crystal, space group, case, functional, remark, result, measured
Fe3Al2B2, "Cmmm, no. 65", -, SevenNet-0 (machine-learned potential), -, E_f -0.5 eV/atom, -
SrLa2SnO6, "P21/c, no. 14", "Nb on the Sn site (NbSn), 1 in every 4 substituted", r2SCAN meta-GGA, -, a 9.173 Å; length of lattice vector b 5.651 Å; lattice parameter c 6.043 Å; ⟨d⟩ from the doped site to its 6 NNs 2.099 Å; change in cell volume per atom -0.070 %, -
yttrium orthotantalate (YTaO4), "Pmn21, no. 31", "(110)-oriented surface, film 9.7 angstroms in thickness", HSE06 hybrid DFT, "doubtful: the cells may differ in a second way, such as a distortion that only some of them made, so their differences needn't come from the stated change", "calculated direct gap E_g,dir 4.680 eV", bulk YTaO4 (C2/c): band gap = 5.0 eV (transmittance)
MnAlSi, P4/nmm, "(001) surface, 11.4 Å film", DFT-LDA, -, work function φ 4.8 eV, -
InGa7Se5S3, "P1, no. 1", "Br on the S site (BrS) (site 3 of 3), 1 in every 6 substituted", rev-vdW-DF2, doubtful: this method may have relaxed the cell to another structure than the given one, calculated widest DOS gap near the Fermi level E_F 0.620 eV, -
SrCuO4, P-1, "(001) surface, 18.4 Å film", r2SCAN meta-GGA, -, work function φ 5.0 eV, -
NaAsS2, C2/c, "(001) surface, 8.2 Å film", r2SCAN meta-GGA, -, electron affinity 3.9 eV, -
Ca2MnBiO6, "C2/m, no. 12", "(010)-oriented surface, film 5.6 angstroms in thickness", r2SCAN meta-GGA, not the ground state, E_vac − E_VBM 5.4 eV, -